Crystal & Space group & System & Functional & Remark & Volume [Å³/atom] & measured \\
\hline
KNbO3 & R-3 & - & r²SCAN & - & 15.2 & KNbO3 (P4mm): volume = 12.98 Å³/atom (diffraction) \\
monoclinic Ga$_2$SSe$_2$ & Cm & - & r²SCAN & - & 26.4 & - \\
Al & - & -2.4% uniaxial deformation along [111] & PBEsol & doubtful: the k-mesh, or the interpolation on it, may be too coarse & 16.0 & unstrained Al (Fm-3m): volume = 16.60 Å³/atom (diffraction) \\
trigonal Ag$_2$CaS$_2$ & P$\bar{3}$m1 & - & r²SCAN & - & 20.7 & - \\
HfTeHI & Cm & - & HSE06+D3 & - & 22.4 & - \\
monoclinic Cd$_3$HgO$_4$ & P2/m & - & r²SCAN+D3(BJ) & - & 13.2 & - \\
monoclinic SSe$_3$Sn$_2$ & C2/m & - & r²SCAN+D3(BJ) & - & 25.6 & - \\
hexagonal AsBeRb & P$\bar{6}$m2 & - & PET-OMAD-S (machine-learned potential) & - & 23.7 & - \\
tetragonal Cu$_2$I$_4$Zn & P$\bar{4}$2m & - & PBEsol & - & 29.7 & - \\
cubic Rb2LiRhF6 & Fm-3m & - & HSE06 & - & 14.2 & - \\
GaAlB2N4 & Pm & +1.5% biaxial strain in the (010) plane & r²SCAN-L & - & 8.5 & - \\
epsilon-FeSi-type NiSi & - & - & BEEF-vdW & - & 11.6 & NiSi (Pnma): volume = 12.15 Å³/atom (diffraction) \\
orthorhombic AsGaInSb & Pmm2 & -4.5% uniaxial deformation along [100] & r²SCAN & - & 28.0 & - \\
TiSnO4 & I-4m2 & - & r²SCAN & - & 12.7 & - \\
tetragonal Ag$_2$CuRh & P4mm & - & PET-OMat-S (machine-learned potential) & - & 15.3 & - \\
orthorhombic Al$_2$InNP$_2$ & Imm2 & (001)-plane biaxial strain: -1.5% & r²SCAN & - & 18.0 & - \\
monoclinic AuNaO$_2$ & C2/m & - & TM & - & 13.1 & - \\
orthorhombic Cu$_2$S$_3$Si & Cmc2$_1$ & - & PBEsol & - & 17.1 & - \\
tetragonal Pd$_2$Si$_2$TiZr & P$\bar{4}$m2 & - & MS1 & - & 17.6 & - \\
orthorhombic Co$_2$IrNi & F222 & - & HSE06 & - & 12.2 & - \\
tetragonal RuZr$_4$ & I4/m & - & PET-MAD-S 1.6 (machine-learned potential) & - & 20.9 & - \\
cubic La$_6$NOSn$_2$ & Fm$\bar{3}$m & - & WC & - & 25.4 & - \\
RuNi2Zn3 & P4/mmm & - & r²SCAN & - & 12.2 & - \\
Ca2ScSe3 & C2/m & - & HSEsol & - & 23.0 & - \\